Computed values

Ba4Ni3CoS8 [Amm2] | r2SCAN | total magnetic moment per atom: 0.0 μ_B/atom
Cl6 Cu1 Ni1 Rb2 [I4/mmm] | r2SCAN+U | total magnetic moment per atom: 0.0 μ_B/atom
RbV(SO4)2 [R-3] | r2SCAN+U | total magnetic moment per atom: 0.2 μ_B/atom
Fe1 Ga3 Ru4 [I4/mmm] | r2SCAN | total magnetic moment per atom: 0.0 μ_B/atom
YbSc3(BO3)4 [P-1] | r2SCAN | total magnetic moment per atom: 0.1 μ_B/atom
manganese antimonate [C2/m] | r2SCAN+U | total magnetic moment per atom: 0.0 μ_B/atom; vs experiment: MnSb2O6 (trigonal chiral layered, P321): saturation moment per atom = 0.5444 μB (powder, in a saturating field, 2.4 K, pulsed-field magnetisation)
Bi1 Ce3 Rb4 Te8 [R-3m] | r2SCAN+rVV10 | total magnetic moment per atom: 0.2 μ_B/atom
Fe1 Ni2 Rh5 [I4/mmm] | r2SCAN | total magnetic moment per atom: 0.9 μ_B/atom
Bi2 Pu1 [Cmcm] | r2SCAN+rVV10 | total magnetic moment per atom: 0.0 μ_B/atom
Ni5Pt6Al [C2/m] | r2SCAN | total magnetic moment per atom: 0.5 μ_B/atom
Cl6 Li1 Rb1 Tc1 [P-31c] | r2SCAN+rVV10 | total magnetic moment per atom: 0.0 μ_B/atom
O6 Pd2 Pu1 [P-31m] | r2SCAN | total magnetic moment per atom: 0.0 μ_B/atom
Ni3Pt3Sn2 [Pmmm] | r2SCAN | total magnetic moment per atom: 0.0 μ_B/atom
FeRh2Pt [Pmm2] | r2SCAN | total magnetic moment per atom: 1.0 μ_B/atom
Ir1 K2 O12 Te3 [C2/m] | r2SCAN | total magnetic moment per atom: 0.0 μ_B/atom
Co1 La1 Rh1 Sn2 [P4/nmm] | r2SCAN | total magnetic moment per atom: 0.0 μ_B/atom
Bi1 O6 Ru1 Sr1 [P-31c] | r2SCAN | total magnetic moment per atom: 0.0 μ_B/atom
Cr2Co21B6 [Fm-3m] | r2SCAN | total magnetic moment per atom: 0.8 μ_B/atom
Ba1 O8 P2 Sc1 [P-3m1] | r2SCAN | total magnetic moment per atom: 0.1 μ_B/atom
Cs2NiMnBr6 [R-3m] | r2SCAN+U+rVV10 | total magnetic moment per atom: 0.3 μ_B/atom
O6 Pa1 Ta1 V1 [P-31c] | r2SCAN+U | total magnetic moment per atom: 0.0 μ_B/atom
Ba1 Cu4 O17 P4 Ti1 [P42₁2] | r2SCAN | total magnetic moment per atom: 0.0 μ_B/atom
K5 O12 Pu3 [P-62m] | r2SCAN+U | total magnetic moment per atom: 0.2 μ_B/atom
CaEuReH6 [F-43m] | r2SCAN | total magnetic moment per atom: 0.7 μ_B/atom